DFT results

Calculations on LiNa$_{4}$F$_{5}$ (space group I4/mmm, tetragonal) with GGA-PBE yield a calculated smallest direct gap of 6.116 eV.
With GFN1-xTB (tight binding), we obtain for GeSi$_{3}$ (space group Cm, monoclinic) (-3% biaxial strain in the (001) plane) (remark: doubtful: the gap is so narrow that the bands may be crossed or inverted) a calculated smallest direct gap of 0.338 eV.
With vdW-DF-C09, we obtain for GaBP$_{2}$ (space group P3m1, trigonal) a calculated smallest direct gap of 0.987 eV.
Calculations on cubic STO with GW (G₀W₀@PBE) yield a calculated smallest direct gap of 3.579 eV. When it is measured, the smallest direct gap is 3.75 eV (cubic perovskite).
Calculations on MoWO$_{4}$ (space group P-6m2, hexagonal) (+2% biaxial strain in the (0001) plane, other dimensions held) with HSEsol yield a calculated smallest direct gap of 1.966 eV.
Calculations on NaLaTi$_{2}$O$_{6}$ (sodium lanthanum titanate) (space group I-42m, tetragonal) (+2.4% biaxial strain in the (100) plane) with GW (G₀W₀@PBE) yield a calculated smallest direct gap of 3.262 eV.
Calculations on rhombohedral AlGaIn₂S₆ (space group R3) with PBE+D3 yield a calculated smallest direct gap of 1.016 eV.
With GGA-PBE, we obtain for MgZnO2 (space group P-4m2) (+1.2% biaxial strain in the (100) plane) a calculated smallest direct gap of 1.799 eV. Measurements on MgZnO2 (alloy, P63mc) find a band gap of 4.5 eV (film).
With PBE0, we obtain for NbBiLi$_{2}$O$_{6}$ (space group R-3, rhombohedral) a calculated smallest direct gap of 3.886 eV.
Calculations on TlAu7O4 (space group C2/m) with PBEsol0 yield a calculated smallest direct gap of 2.532 eV.
With HSE06@PBE, we obtain for Al$_{6}$PAs$_{3}$Sb$_{2}$ (space group P3m1, trigonal) a calculated smallest direct gap of 1.006 eV.
Calculations on Ge2SbAlSe5 (space group P3m1) (+0.8% biaxial strain in the (0001) plane) with rev-vdW-DF2 yield a calculated smallest direct gap of 0.523 eV.
With r²SCAN+rVV10, we obtain for SnCO$_{4}$ (space group Cc, monoclinic) a calculated smallest direct gap of 2.388 eV.
Calculations on HfTiSiGeO8 (space group I-4m2) with GGA-PBE yield a calculated smallest direct gap of 2.818 eV.
Calculations on B2NP (space group R3m) with PBEsol0 yield a calculated smallest direct gap of 2.964 eV.
Calculations on Hf$_{5}$SiN$_{8}$ (space group R-3m, rhombohedral) with AM05 yield a calculated smallest direct gap of 1.140 eV.